{"compound": "ordered InP0.5Sb0.5", "space_group": "#160", "method": "PET-MAD-S 1.6+D3(BJ) (machine-learned potential)", "average volume per atom [Å³/atom]": 29.6}
{"compound": "As1 B2 In2 N3", "space_group": "#8", "method": "rev-vdW-DF2", "average volume per atom [Å³/atom]": 13.1}
{"compound": "Cr1 Mo4 N8 Zr3", "space_group": "#156", "system": "uniaxial strain ε = +0.8% along [0001]", "method": "PBEsol", "remark": "doubtful", "average volume per atom [Å³/atom]": 10.4}
{"compound": "KScCd2F8", "space_group": "Cm", "method": "PBE", "average volume per atom [Å³/atom]": 19.3}
{"compound": "Pb6Sn2Se3Te5", "space_group": "Amm2", "system": "-1% biaxial strain in the (001) plane", "method": "PBEsol", "average volume per atom [Å³/atom]": 30.4}
{"compound": "graphite (C)", "space_group": "#194", "measured": "volume = 8.82 Å³/atom (diffraction)", "method": "GFN1-xTB (tight binding)", "average volume per atom [Å³/atom]": 8.6}
{"compound": "SiGe", "space_group": "P3m1", "method": "GFN1-xTB (tight binding)", "average volume per atom [Å³/atom]": 23.1}
{"compound": "Nb1 P1", "space_group": "#109", "method": "WC", "average volume per atom [Å³/atom]": 15.7}
{"compound": "β′-AgZn", "space_group": "Pm-3m", "measured": "volume = 15.72 Å³/atom (diffraction)", "method": "PW91", "average volume per atom [Å³/atom]": 16.1}
{"compound": "Al5 N6 Y1", "space_group": "#164", "method": "LDA", "average volume per atom [Å³/atom]": 9.0}
{"compound": "SnS2", "space_group": "Fd-3m", "method": "MACE-MPA-0 (machine-learned potential)", "average volume per atom [Å³/atom]": 23.8}
{"compound": "Cu2 Ga1 In1 O4", "space_group": "#10", "system": "uniaxial strain ε = -3% along [100]", "method": "revPBE+D3(BJ)", "average volume per atom [Å³/atom]": 12.4}
{"compound": "Li2PtF6", "space_group": "P42/mnm", "system": "+2% biaxial strain in the (001) plane", "measured": "unstrained Li2PtF6 (P42/mnm): volume = 10.93 Å³/atom (150 K, diffraction)", "method": "PBE", "average volume per atom [Å³/atom]": 12.0}
{"compound": "Bi1 Cd1 Ge1 P1", "space_group": "#160", "method": "PBE", "average volume per atom [Å³/atom]": 26.4}
{"compound": "Ni2 Pt1 Sn1", "space_group": "#225", "method": "PBEsol", "average volume per atom [Å³/atom]": 13.7}
{"compound": "O2 P2 Pb2 Zn3", "space_group": "#139", "system": "uniaxial strain ε = -3.6% along [100]", "method": "PBE+D3(BJ)", "average volume per atom [Å³/atom]": 16.3}